Computed values

LiTiRuP in F$\bar{4}$3m by r2SCAN => ρ 6.139 g/cm³, average distance from each atom to its closest neighbor 2.541 Å, a 5.869 Å, ⟨d$_{NN}$⟩ (P site, 8-fold coordination) 2.541 Å
ordered Mo$_{1.5}$W$_{0.5}$N in Pmm2 by HSE06 => computed E$_{gap}$ 0.00 eV
Mg$_{2}$HgZn$_{3}$O$_{6}$ in P3m1 by PBEsol+D3(BJ) => volume 12.4 Å³ per atom
CrAs$_{2}$ in Pnnm by PBEsol+DMFT (remark: not the ground state) => largest persistent d-electron local moment in the paramagnet 2.387 μ_B, maximum instantaneous local moment of a d shell 2.816 μ_B
V4MgC2Sb in P-6m2 by LDA => computed E$_{gap}$ 0.00 eV
Mg$_{4}$AuCu in I422 by BLYP => density of states within about 0.2 eV of the Fermi energy 0.366 states/eV per atom
CaAl$_{2}$As$_{2}$ in R$\bar{3}$m by PBEsol => bulk elastic modulus 62 GPa
CaZnGa in P6$_{3}$/mmc by HSEsol (remark: without LO-TO splitting) => highest-frequency Γ mode without LO–TO splitting 206 cm^-1
ordered MgP$_{0.5}$As$_{1.5}$ in Cmc2$_{1}$ by PET-OMAD-S (machine-learned potential) => volume 24.2 Å³ per atom
Li$_{2}$In$_{2}$S$_{3}$Se in C2 by r2SCAN+SOC => electron effective mass 0.30 m_e
Ba$_{3}$Sc$_{2}$O$_{6}$ in I4/mmm by PBEsol => direction-averaged hole mass m$_{h}$ (harmonic mean) 1.373 m_e, VRH shear modulus G 47.95 GPa, E$_{Hill}$ 124.6 GPa, C$_{11}$ 159.3 GPa, C$_{12}$ 97.33 GPa
CO$_{2}$ in P4$_{2}$/mnm by rVV10 (remark: doubtful: two programs disagree under rVV10) => volume 14.0 Å³ per atom [experimental value: CO2 (Pa-3): volume = 14.82 Å³/atom (150 K, diffraction)]
Mg2Cd2ZnSe5 in I-4m2 by PBEsol => bulk elastic modulus 52 GPa
BeZn$_{3}$Te$_{4}$ in I$\bar{4}$2m by r2SCAN+D3(BJ) => computed E$_{gap}$ 2.29 eV
Ti$_{2}$Co$_{3}$Al in R$\bar{3}$m, with the lattice vectors of Sc$_{2}$Co$_{3}$Al by MS-B86bl => computed E$_{gap}$ 0.00 eV
FrK$_{2}$F$_{3}$ in P$\bar{3}$m1, -1.2% uniaxial deformation along [0001] by HSE06 => volume 22.6 Å³ per atom